Simulation summary

According to r²SCAN, CaZnBiSb (I4/mmm) (-0.5% biaxial strain in the (100) plane) has a mean atomic volume of 26.8 Å³/atom.

At the MACE-MPA-0 (machine-learned potential) level, Sn$_{3}$PbO$_{8}$ (tin lead oxide) (Pm) (biaxially strained by +2% in the (001) plane) shows a mean atomic volume of 12.8 Å³/atom.

At the r²SCAN level, Ba1 Fe1 O6 Se1 (C2) (moments aligned in the same direction) shows a largest atomic spin magnetic moment of 1.779 Bohr magnetons.

At the PET-OMAD-S (machine-learned potential) level, the Ba-Ag-In compound BaAgIn$_{6}$ (P4/mmm) shows a c$_{44}$ of 19.65 GPa, a Poisson's ratio (Hill) of 0.337, a longitudinal sound velocity v$_{l}$ (polycrystalline) of 3.007 km/s, a polycrystalline transverse sound velocity of 1.492 km/s and an elastic Debye temperature θ$_{D}$ of 166.2 K.

According to r²SCAN, CdFeC$_{2}$O$_{6}$ (R$\bar{3}$) (ferromagnetic (10$\bar{1}$1) sheets with alternating magnetization) has a largest atomic spin magnetic moment of 3.551 Bohr magnetons.

According to GGA-PBEsol, Ru7In3 (C2/m) has a formation energy per atom of 0.31 eV/atom.

At the PET-OMat-S (machine-learned potential) level, InGaSb2 (P4/mmm) shows a lowest optical phonon frequency at Γ (imaginary shown as negative) of -33.98 1/cm.

At the SCAN+rVV10 level, ZrTa$_{2}$SnSe$_{8}$ (zirconium tantalum tin selenide) (P2/m) ([010] axis strained uniaxially by +1%) (remark: doubtful: the cells may differ in a second way, such as a distortion that only some of them made, so their differences needn't come from the stated change) shows a mean atomic volume of 25.0 Å³/atom.

According to r²SCAN, RuCo$_{3}$Si$_{8}$ (ruthenium cobalt silicide) (Cmmm) (at a pressure of 8 GPa) has a lattice parameter a of 7.480 Å, a b-axis lattice constant of 10.85 Å, a unit-cell parameter c of 3.727 Å, a density ρ of 5.516 g/cm^3, a mean nearest-neighbour distance of 2.276 Å and a shortest bond length from Ru to its first coordination sphere of 2.384 Å.

At the GGA-PBEsol level, Cd2GeSe4 (I-42m) shows an electron effective mass m* of 0.15 m_e.

According to SCAN, B$_{5}$PAs$_{4}$ (R3m) has a calculated lowest direct band-gap energy E$_{dir}$ of 2.903 eV.

At the LDA level, MnAu2Sn (Fm-3m) shows a mean atomic volume of 17.4 Å³/atom.

At the r²SCAN+rVV10 level, PtRhNiAl3 (P4mm) (+1.2% uniaxial strain along [110]) shows a mean atomic volume of 13.1 Å³/atom.

As measured, C5FeO5 (C2/c) at ambient pressure has a volume of 16.01 Å³/atom (diffraction). According to rVV10, C$_{5}$FeO$_{5}$ (C2/c) (at a pressure of 2 GPa) has a mean atomic volume of 13.5 Å³/atom.

According to vdW-DF-cx, SrRuSe$_{3}$ (strontium ruthenium selenide) (Pnma) has a calculated electronic band gap of 0.00 eV.

According to r²SCAN+rVV10, PtZn7Ag (Fmm2) has a mean atomic volume of 14.2 Å³/atom.

According to LDA, Hf$_{4}$C$_{3}$N (Cmmm) has a DOS within ~0.2 eV of E$_{F}$ of 0.170 states/eV per atom.

According to r²SCAN+rVV10, SbB2N3 (P63/m) has a calculated electronic band gap of 0.00 eV.

According to rev-vdW-DF2, ordered CdSe$_{0.5}$Te$_{0.5}$ (P4/nmm) has a calculated electronic band gap of 0.00 eV.

According to optB88-vdW, CBr$_{3}$F$_{3}$Ge (C2/m) (at a pressure of 3 GPa) has a direction-averaged hole mass m$_{h}$ (harmonic mean) of 1.583 m_e.

At the HSEsol level, the Cd-Mn-Sn compound CdMnSn (P4/nmm) (remark: not the ground state) shows a mean atomic volume of 21.4 Å³/atom.

At the GGA-PBEsol level, InBPSb (Pmmm) shows a formation energy per atom of 0.89 eV/atom.

In experiments on unstrained Mg2GeSe4 (orthorhombic, Pnma), the band gap is 2.02 eV (single crystal). According to LC-ωPBE, Mg$_{2}$GeSe$_{4}$ (Fd$\bar{3}$m) (biaxially strained by +1.5% in the (001) plane) has a calculated lowest direct band-gap energy E$_{dir}$ of 5.055 eV and a strain energy per atom of 3.023 meV/atom.

At the GGA-PBEsol level, TaCo3 (P63/mmc) shows a formation energy per atom of -0.27 eV/atom.